Compound	Symmetry	System	Functional	Remark	Theoretical smallest direct band-gap energy Eg,dir [eV]	lab value
quartz-type GeO2	-	-	PBE+D3	-	3.35	band gap = 6.6 eV (hexagonal, quartz type)
RbSb	P2_12_12_1	after r2SCAN+rVV10 structural relaxation	LAK	-	0.91	band gap = 0.88 eV
InSb	-	after r2SCAN+rVV10 structural relaxation	HISS	-	0.65	band gap = 0.16 eV
CdSiP2	I-42d	on the r2SCAN structure	HSE06 with spin-orbit coupling	-	2.00	smallest direct gap = 2.71 eV (chalcopyrite, 90 K, thermoreflectance)
chalcopyrite LiInTe2	I-42d	on the r2SCAN+rVV10 structure	PBE0	-	2.95	band gap = 1.5 eV (tetragonal, direct)
Tl3CuNb2Se12	P21/c	-	B3LYP	it relaxed far from the starting structure	2.29	-
Ca3Cr2Si3O12 garnet	-	-	HSE06+D3	-	5.47	-
Li3BO3	P2_1/c	-	r²SCANh	-	7.08	-
defect chalcopyrite CdIn2Te4	-	-	r²SCANh	-	1.84	smallest direct gap = 1.25 eV (293 K, unpolarized, optical absorption)
Tl6SeI4	P4/mnc	-	BLYP	it relaxed far from the starting structure	1.92	band gap = 1.86 eV
beta-Ge3N4	P6_3/m	-	SCAN	-	2.44	-
dimorphite (As4S3)	Pnma	-	rev-vdW-DF2	-	1.76	-
α-SbO2	-	-	PBE+D3	-	2.08	band gap = 3.26 eV (powder, UV-vis absorption at room temperature)
1T-ZrS2	-	after r2SCAN+rVV10 structural relaxation	G0W0@r²SCAN	-	2.61	-
K4Nb2S11	Pca2_1	-	r²SCANh	-	2.27	-
NaCl-type HoN	-	-	HSEsol	4f levels left out	1.20	HoN (Fm-3m): smallest direct gap = 1.48 eV (film, optical spectroscopy)